Computed values

Within r²SCAN+SOC, the (11-20) surface of Mg2Pd4AuBi [R-3m] (4.5 Å film) is found to have a theoretical electronic band gap of 0.00 eV.
Within rVV10, Zr2Pt3Se10 [C2/m] is found to have a theoretical electronic band gap of 0.28 eV.
Within HISS, the MoRu6Al5(001) surface [Immm] (thickness t = 19.0 Å) is found to have a theoretical electronic band gap of 0.00 eV.
Within HSE12, Zn3In [Cmcm] is found to have a theoretical electronic band gap of 0.00 eV.
Within HSE12s+SOC, the (110) surface of Ga2AsBi [I-42d] (19.1 Å film) is found to have a theoretical electronic band gap of 0.45 eV.
the ScZr4In(010) surface [Cmmm] (thickness t = 21.2 Å) was studied in r2SCAN, where its theoretical electronic band gap equals 0.00 eV.
CoPt2Pd2 [I4/mmm] was studied in HSE06, where its theoretical electronic band gap equals 0.00 eV.
Within HSE06, the Mg4ZnIn5(001) surface [P-1] (thickness t = 13.5 Å) is found to have a theoretical electronic band gap of 0.00 eV.
Within PBEsol, a (001)-oriented surface of bismuth manganite (BiMnO3) [Pnma] (thickness t = 10.8 Å) is found to have a theoretical electronic band gap of 0.00 eV. Experiment gives bulk BiMnO3 (monoclinic distorted perovskite, C2/c) a band gap of 0.9 eV (powder, soft X-ray emission and absorption).
The (101) surface of Ir3Co4 [I4/mmm] (7.9 Å film) was studied in r2SCAN, where its theoretical electronic band gap equals 0.00 eV.
The (110) surface of V3Al [P4/mmm] (6.5 Å film) was studied in HSE06, where its theoretical electronic band gap equals 0.00 eV. When bulk V3Al (A15, Pm-3n) is measured, the band gap is 0 eV (a metal, no gap).
Within LDA, Ba4GeTeBr2 [P2/m] is found to have a theoretical electronic band gap of 0.00 eV.
Within r2SCAN, a (0001)-cut slab of BaMo3Te3 (~11 Å thick, outermost Ba replaced by Tl) is found to have a theoretical electronic band gap of 0.00 eV.
The (100) surface of BaCaTe4 [P4/nbm] (10.3 Å film) was studied in GW (G0W0@PBEsol), where its theoretical electronic band gap equals 2.25 eV.
Within HSE12s, a (110) film of Ru4CuAl5 (about 9 Å thick ({310} on the underlying cubic axes), with Ni for the outermost Ru) is found to have a theoretical electronic band gap of 0.00 eV.
Within HSE06, a (100)-cut slab of Au2Cu8Si (~13 Å thick, indexed on the ordered crystal's axes, outermost Au replaced by Li) is found to have a theoretical electronic band gap of 0.00 eV.
Within PBEsol, the (100) surface of LaNiGeN [P4/nmm] (5.7 Å film) is found to have a theoretical electronic band gap of 0.00 eV.
Within PBEsol+D3, the Cd3Hg2Te5(100) surface [Imm2] (thickness t = 9.2 Å) is found to have a theoretical electronic band gap of 1.24 eV.
NaAg2Cl3 [I4/mmm] was studied in r²SCAN+rVV10, where its theoretical electronic band gap equals 1.89 eV.
Within HSE06, the BaAuBiSe3(001) surface [P21/m] (thickness t = 9.1 Å) is found to have a theoretical electronic band gap of 2.02 eV.
Within r²SCAN+D3(BJ)-ATM, NbWS2Te2 [Cm] is found to have a theoretical electronic band gap of 0.00 eV.
BaCo2Si2 [I4/mmm] was studied in r2SCAN, where its theoretical electronic band gap equals 0.00 eV.
Within PBEsol, the (110) surface of PaO2 [Fm-3m] (5.7 Å film) is found to have a theoretical electronic band gap of 0.00 eV.
In5As4Sb [Imm2] was studied in r²SCAN+SOC (remark: doubtful: so small a gap may close between the k-points), where its theoretical electronic band gap equals 0.03 eV.
Within HSE06, the Rh2Pt(100) surface [I4/mmm] (thickness t = 6.8 Å) is found to have a theoretical electronic band gap of 0.00 eV.
Within HSEsol, Nb2Co2SiGe [P-4m2] is found to have a theoretical electronic band gap of 1.64 eV.
Within HSE06, the (11-20) surface of Li2CaAg2P2 [R-3m] (10.6 Å film) is found to have a theoretical electronic band gap of 0.68 eV.
Within HSE06, the PtAg3Zn4(110) surface [P4/mmm] (thickness t = 10.2 Å) is found to have a theoretical electronic band gap of 0.00 eV.
Ca5Li [P-1] was studied in HISS, where its theoretical electronic band gap equals 0.00 eV.
Within HSE06, LaAu2GaSn [P4/nmm] is found to have a theoretical electronic band gap of 0.00 eV.
The (110) surface of CaPtP [P213] (8.7 Å film) was studied in r²SCAN+SOC, where its theoretical electronic band gap equals 0.00 eV.
Within rVV10, a sheet of NbW2S3Te3 [Cm] (1 layer) is found to have a theoretical electronic band gap of 0.00 eV.